Calculated properties

* Ti3Zn4O10 in C2/c: HSE06 hybrid DFT net magnetic moment μ 0.00 μB/atom
* In2AgRbO4 in P-3m1: r2SCAN meta-GGA ρ 6.67 g/cc, energy above the convex hull of competing phases 1 meV per atom, cohesive energy 3.95 eV/atom
* Ta2SnO6 in P31m: r2SCAN meta-GGA atomic volume 14.3 Å3/atom; vs experimental value: Ta2SnO6 (Cc): volume 12.85 Å³/atom (diffraction)
* CoFe2(101) slab in I4/mmm: r2SCAN meta-GGA E_surf 2.87 J/m2
* Zn8AgSb16F63 in Cm: rev-vdW-DF2 atomic volume 15.0 Å3/atom
* KRh8Sb5 in P4/mmm: r2SCAN meta-GGA enthalpy of formation -0.42 eV/atom
* InCu in Pnma: r2SCAN meta-GGA enthalpy of formation 0.03 eV/atom
* Sn2GeI6 in Fddd: r2SCAN+rVV10 K_0 15 GPa
* Ga2BiAsO6 in R3: r2SCAN meta-GGA atomic volume 14.3 Å3/atom
* IrZr(101) slab in Cmcm: r2SCAN meta-GGA E_surf 1.87 J/m2
* TaRuO5 in P2/m: r2SCAN meta-GGA highest magnetic moment on any atom 0.63 μB, spontaneous magnetization 0.00 T, energy change from FM to the most stable non-FM ordering -56 meV per magnetic atom
* WTl4O5 in I4: r2SCAN+U high-frequency dielectric constant ε_∞ 6.95, min. optical phonon freq. (Γ point) 40 cm-1, highest Γ-point phonon frequency including LO–TO splitting 763 cm-1
* AlInSiS4 in I222: DFT (PBEsol) K_0 22 GPa
* CuRb5Sb2 in R-3m: r2SCAN+rVV10 enthalpy of formation -0.46 eV/atom
* Mg2As2O7 in P21/c, (110) surface: r2SCAN meta-GGA E_surf 0.74 J/m2
* WTi4O11 in P21/m: r2SCAN+rVV10 elastic shear modulus 63 GPa, Young's modulus (Y) 162 GPa
* Ga2Te3 in P42/mnm: r2SCAN+rVV10 elastic shear modulus 10 GPa, Young's modulus (Y) 28 GPa
* GaCo3Sc2 in P63/mmc: r2SCAN meta-GGA (remark: the magnetic order is undecided) net magnetic moment μ 0.62 μB/atom
* SnBaO2 in P21/c: HSE06 hybrid DFT calculated smallest direct band-gap energy E_g,dir 2.22 eV
* NbCuS3 in Pnma: r2SCAN meta-GGA elastic shear modulus 16 GPa, Young's modulus (Y) 40 GPa
* Co6HfScB4 in Pmmm: r2SCAN meta-GGA atomic volume 10.0 Å3/atom
* Y2C2Te(010) slab in Pnma: r2SCAN+rVV10 E_surf 1.06 J/m2
* FeCo2B in Pnma: r2SCAN meta-GGA crystal elongation from the Wulff construction 1.01, flatness of the Wulff construction 1.04, Wulff area ratio A_{hkl}/A_total for the dominant form 20 %, mean surface energy of the equilibrium morphology 2.66 J/m2, formation energy E_f of 5 nm NPs 0.017 eV/atom, sphericity Ψ of the equilibrium particle shape 0.97
* RuZr6O(201) slab in P-1: r2SCAN meta-GGA vacuum work function 3.95 eV
* In2Ag2SeS3 in C2: r2SCAN+rVV10 atomic volume 25.0 Å3/atom
* Fe3Mn2GeSi2(100) slab in Cmcm: r2SCAN meta-GGA E_surf 1.64 J/m2
* AcTe3 in P21/m: r2SCAN+rVV10 ρ 6.53 g/cc, energy above the convex hull of competing phases 209 meV per atom, cohesive energy 3.89 eV/atom, DOS at the Fermi level 0.27 per eV per atom
* ThAl8CdCu6O24 in Pm-3: r2SCAN meta-GGA elastic shear modulus 139 GPa, Young's modulus (Y) 348 GPa
* Ti3Te2S4 in P-3m1: r2SCAN+rVV10 elastic shear modulus 25 GPa, Young's modulus (Y) 61 GPa
* Ag2BaO2 in I41/amd: r2SCAN+rVV10 net magnetic moment μ 0.00 μB/atom
* CuPb4Cs3F12(112) slab in Immm: HSE06, as a correction to r2SCAN (remark: a learned potential puts a cut that couldn't be used 0.11 J/m² lower) HSE06 ionization potential of the most stable surface 5.10 eV, EA (HSE06) 1.27 eV
* Ac11RaSb4Te8 in P-3m1: r2SCAN+rVV10 K_0 53 GPa